First-principles data

Crystal & Space group & Case & Method & Remark & ΔE_f [eV per atom] & experiment \\
\hline
Cu₅Li₃O₄ & C2 & - & DFT-r2SCAN & - & -1.03 & - \\
CdGe₂O₇Sn & C2 & - & DFT-PBE & doubtful: it includes the strain energy of another functional's geometry & -1.52 & - \\
Ba4PbO5 & I4/mmm & - & SevenNet-0+D3(BJ) (machine-learned potential) & - & -2.35 & - \\
La₃NbO₇ & Cmmm & - & SevenNet-0 (machine-learned potential) & - & -3.30 & - \\
AuNi₃Sn₂ & P-3m1 & - & DFT-r2SCAN & doubtful: it includes the strain energy of another functional's geometry & -0.07 & - \\
TaWC & P3m1 & - & DFT-PBEsol & - & -0.39 & - \\
Al₂B₃InN₆ & Cm & - & DFT (LDA) & doubtful: it includes the strain energy of another functional's geometry & -0.98 & - \\
CoF₄Pt & Cmmm & - & LAK & doubtful: it includes the strain energy of another functional's geometry & -1.62 & - \\
LiOsCa2O6 & Fm-3m & - & DFT-PBE & - & -1.95 & - \\
NbSi₄W & I4₁/amd & - & DFT-PBEsol & - & -0.51 & - \\
Au₂NiPtSi₄ & Pm & - & DFT-PBE & - & -0.24 & - \\
CrLi₃O₈P₂ & C2/m & - & PBE+U & - & -2.68 & - \\
ordered W₀.₇₅Mo₀.₂₅O₃ & P4 & - & RPBE & doubtful: it includes the strain energy of another functional's geometry & -1.95 & - \\
α-SnO & P4/nmm & - & SevenNet-l3i5 (machine-learned potential) & doubtful: it includes the strain energy of another functional's geometry & -1.28 & formation enthalpy = -1.484 eV/atom (298 K) \\
GeBi2Te4 & R3m & - & rev-vdW-DF2 & - & -0.17 & GeBi2Te4 (R-3m): formation enthalpy = -114 kJ/mol \\
Al₂B₃N₅ & R3m & - & DFT (LDA) & doubtful: it includes the strain energy of another functional's geometry & -1.36 & - \\
Fe₂NO₅ & I4₁/amd & - & DFT-PBE & doubtful: it includes the strain energy of another functional's geometry & -0.51 & - \\
CoF₆GaRb & Imma & - & PBE+U & - & -2.83 & - \\
C₃NbTaV & C2/m & C2/m-ordered, unlike-pair fraction 67% & DFT-r2SCAN & - & -0.64 & - \\
Bi₂NbTe₃ & P-3m1 & - & DFT (LDA) & doubtful: it includes the strain energy of another functional's geometry & 0.19 & - \\
NiAs-type CrSb & - & initial structure: P63/mmc & MACE-MPA-0 (machine-learned potential) & - & 0.09 & formation enthalpy = -5.999 kJ/mol (powder, 298 K, high-temperature direct synthesis calorimetry) \\
Cs₂CuK₃O₂Te & P-4m2 & - & MS2 & doubtful: it includes the strain energy of another functional's geometry & -1.03 & - \\
cubic BaZrO3 & Pm-3m & started as Pm-3m & DFT-PBE & - & -3.28 & formation enthalpy = -1780 kJ/mol, or -3.689 eV/atom (298 K, Barin's thermochemical tables) \\
MoMnB4 & Pmmm & - & DFT-PBE & - & -0.28 & - \\